Simulation summary

(110)-oriented Fe4ZnGa surface (C2/m, no. 12), slab thickness = 14.0 Å; BEEF-vdW; total magnetic moment per atom 1.61 μB/atom
CaCu2Ga3 (P6/mmm, no. 191), neutral Ga antisite on the Cu site, periodic cell with 36 atoms; r2SCAN meta-GGA; mean outward displacement of first-shell atoms from the defect site 0.069 Å; max. displacement of host atoms 0.070 Å
(110)-oriented Fe5GaAl4 surface (P4/mmm, no. 123), slab thickness = 8.1 Å; HISS (remark: doubtful); vacuum work function 4.60 eV
SiGe (P2_1/m, no. 11); DFT (PBEsol); calculated maximum bandgap in the neighbourhood of the Fermi energy 0.342 eV; calculated electronic gap between occupied and empty levels 0.342 eV; vs observed: Si0.5Ge0.5 (alloy, amorphous): optical gap = 1.45 eV (film, hydrogenated a-Si,Ge:H, about 50 at.% Ge, glow discharge, Tauc plot)
Zr3PtCu2Al3 (P-62m, no. 189); MACE-MPA-0 (machine-learned potential) (remark: without LO-TO splitting); highest phonon wavenumber at q = 0 (without LO–TO splitting) 298 cm⁻¹
TaWS2Se2 (P3m1), neutral S-on-Se antisite (next to 3 W), 24-atom cell; r2SCAN+D3(BJ); density of states N(E) averaged over approximately EF ± 0.4 eV 0.342 states/eV per atom
(110)-oriented Ba5Zn4Ga surface (P4/mmm, no. 123), slab thickness = 11.3 Å; HISS; density of states N(E) averaged over approximately EF ± 0.2 eV 0.705 states/eV per atom
Ga4GeSb2Te (I-42m, no. 121); HSE06 hybrid DFT; mean atomic volume 27.9 Å³/atom
(10-11)-oriented Hf2Zr3N4 surface (P-3m1, no. 164), slab thickness = 8.2 Å; r2SCAN+SOC; vacuum work function 3.38 eV
Pd2AgS3 (P-3m1, no. 164), substitutional Se on the S site, substitution level 1/18; r2SCAN meta-GGA; a-axis lattice constant 7.050 Å; cell length c 5.175 Å; average of the 4 shortest interatomic distances from the doping site 2.553 Å; relative variation of the volume per atom 0.620 %
Ca2SnO4 (Pbam), P substituting for O (4-fold site), 1 in 16; DFT (PBEsol); total spin magnetic moment of the cell 1 μ_B; largest local spin magnetic moment μ_spin 0.477 μ_B
A15 Mo3Sn (Pm-3n, no. 223), substitutional Bi on the Sn site, substitution level 1/8; r2SCAN meta-GGA; a-axis lattice constant 5.104 Å; average of the 12 shortest interatomic distances from the doping site 2.884 Å; relative variation of the volume per atom 0.588 %
rock-salt PbSe (Fm-3m), Ca substituting for Pb, 1 in 16; HSE06 hybrid DFT; calculated maximum bandgap in the neighbourhood of the Fermi energy 0.838 eV; calculated electronic gap between occupied and empty levels 0.838 eV; vs observed: undoped PbSe (Fm-3m): band gap = 0.28 eV (300 K, direct)
(001)-oriented bismuth oxysulphide surface (Pnnm, no. 58), slab thickness = 9.5 Å; DFT-LDA; conduction band minimum below the vacuum level 4.54 eV
CsRbAu2 (Amm2, no. 38); r2SCAN meta-GGA; a-axis lattice constant 4.943 Å; unit cell dimension b 4.933 Å; cell length c 12.53 Å; calculated density 6.655 g cm⁻³; ⟨dNN⟩ 3.231 Å; shortest interatomic distance 2.920 Å
TiCo2Pt (P4/mmm, no. 123); DFT (PBEsol); bulk modulus K 253 GPa
gahnite (zinc aluminate), substitutional C on the Zn site, substitution level 1/8; SevenNet-l3i5 (machine-learned potential); substitution energy 6.99 eV
Pt4Cu3AgBi8 (P-3m1, no. 164); SOGGA; density of states N(E) averaged over approximately EF ± 0.4 eV 0.403 states/eV per atom; mixing energy relative to PtAgBi2 and PtCuBi2 in the P-3m1 structure 10.97 meV per atom
Ga2BN2P (Imm2, no. 44); r2SCAN+rVV10; calculated band gap 1.58 eV
Sc2ZrCoCu2Al3 (Amm2), (010) surface, 17.0 Å film; r2SCAN meta-GGA; vacuum work function 3.36 eV
Ba2SrMg (P4/mmm); DFT (PBEsol); elastic stiffness constant C13 10.86 GPa; elastic stiffness constant C33 14.92 GPa; elastic stiffness constant C44 13.06 GPa; Poisson's ratio νH in the Hill approximation 0.239; aggregate compressional wave velocity VP 2.662 km/s; polycrystalline transverse sound velocity 1.558 km/s
(100)-oriented Sr2GaNbO6 surface (I4/m, no. 87), slab thickness = 8.3 Å; N12; calculated min. direct gap 2.799 eV; vs observed: bulk Sr2GaNbO6 (I4/m): band gap = 3.8 eV (powder, diffuse reflectance)
FeAsSe (P21/c), (001) surface, 10.8 Å film; r2SCAN meta-GGA; conduction band minimum below the vacuum level 4.99 eV
AgZnPS2O2 (C2); HSE06 hybrid DFT; calculated band gap 3.28 eV